DFT results

When Zn₆S₄SeTe [P3m1] is calculated with PBE0+D3(BJ), the calculated E_g is 1.88 eV.
We ran PW91 on Cs₂LiSbI₆ [Fm3̄m] (external pressure of 3 GPa) and found that its calculated minimum direct band gap is 2.235 eV.
When Zr5CuSn3 [P63/mcm] is calculated with r²SCAN, the a is 8.647 Å, the cell parameter along the c axis is 5.879 Å, the density ρ is 7.640 g/cm³ and the avg. NN distance r_NN is 2.837 Å. When it is measured, a = 8.6, c = 5.868 Å (X-ray diffraction).
We ran PBE+D3(BJ) on TaWSe4 [P-3m1] and found that its volume per atom is 20.6 A^3/atom.
When 8H-silicon carbide [P6₃mc] (+1.5% [112̄0] uniaxial strain) is calculated with r²SCAN, the orientationally averaged effective hole mass (harmonic average) is 0.537 m₀. In experiments on SiC (6H, P63mc), the hole mass is 1 m_e (p-type, Hall measurements).
When tetragonal strontium magnesium tungstate is calculated with LDA+U (remark: doubtful), the orientationally averaged effective hole mass (harmonic average) is 1.933 m₀.
We ran PET-OMat-S (machine-learned potential) on FeCu₃Co₄Mn₄Ni₄ [I4mm] and found that its volume per atom is 11.6 A^3/atom.
We ran GGA-PBE on TiHfCN [P4/mmm] (remark: without LO-TO splitting) and found that its highest optical phonon frequency at Γ is 620 cm⁻¹.
When Sc₂GaN₃ [P3̄m1] (-2.4% [112̄0] uniaxial strain) is calculated with GGA-PBEsol, the mean transverse normal strain is 0.667 %.
We ran GGA-PBEsol on HfVSiGe [Pmm2] (ε_biax = +1.2% in the (001) plane) and found that its d_max from Hf to its first coordination shell is 2.997 Å and its out-of-plane strain normal to (001) is -1.486 %.
When NbAl₂ [I4/mmm] is calculated with r²SCAN, the volume per atom is 16.3 A^3/atom.
We ran SCAN on CoNiAl2 [Pmm2] (+1% uniaxial strain along [001], other dimensions held) and found that its DOS within ~0.2 eV of E_F is 0.520 states/eV per atom and its average band velocity magnitude at E_F is 3.631 10⁵ m/s.
When SrFeZrTiO6 [F-43m] is calculated with PET-OMat-S (machine-learned potential), the volume per atom is 13.0 A^3/atom.
We ran PET-OMat-S+D3(BJ) (machine-learned potential) on sodium niobate [Pna2₁] (ε_biax = -1.5% in the (001) plane) and found that its energy difference ΔE with respect to the unstrained lattice is 3.744 meV per atom and its avg. in-plane stress (+ = tension) is -3.489 GPa.
When CdZnGeO4 [Imma] is calculated with GGA-PBEsol, the E_form is -1.40 eV per atom.
When In3Al2GaP3As3 [Cm] (-3% uniaxial strain along [001], other dimensions held) is calculated with PBE+D3, the calculated minimum direct band gap is 1.185 eV.
When Ga₃PAs₂ [P3m1] is calculated with GFN1-xTB (tight binding), the c44 is 28.28 GPa, the Poisson's ratio (Voigt–Reuss–Hill average) is 0.281, the empirical Vickers hardness estimate is 4.699 GPa, the longitudinal wave velocity of the polycrystalline aggregate is 4.715 km s⁻¹, the S-wave velocity of the polycrystalline material is 2.601 km s⁻¹ and the θ_D from the mean sound velocity is 301.4 K.
When beta-tin Si [I41/amd] (-2.4% uniaxial strain along [110]) is calculated with GGA-PBE, the volume per atom is 15.0 A^3/atom. Experiment gives unstrained Si (Fd-3m) a volume of 20.02 Å³/atom (300 K, diffraction).
We ran GGA-PBE on Hf₆AlSiC₄ [P6̄m2] and found that its DOS within ~0.4 eV of E_F is 0.258 states/eV per atom.
We ran LDA+U on InAuO [Cmme] and found that its DOS within ~0.4 eV of E_F is 0.136 states/eV per atom.
When Si₂CGe [P4̄m2] is calculated with PET-OMAD-S (machine-learned potential), the E_form is 0.24 eV per atom.
When a freestanding sheet of tungsten disulfide (biaxially strained in plane by +1.6%) is calculated with GFN1-xTB (tight binding) (remark: without LO-TO splitting), the highest optical phonon frequency at Γ is 439 cm⁻¹.
When HfZrSi2 [Cmmm] (on the lattice of HfTiSi2) is calculated with GGA-PBEsol (remark: doubtful), the average band velocity magnitude at E_F is 5.093 10⁵ m/s.
We ran TPSS on GeTeO₄ [Cmmm] and found that its electron band mass is 0.84 m₀.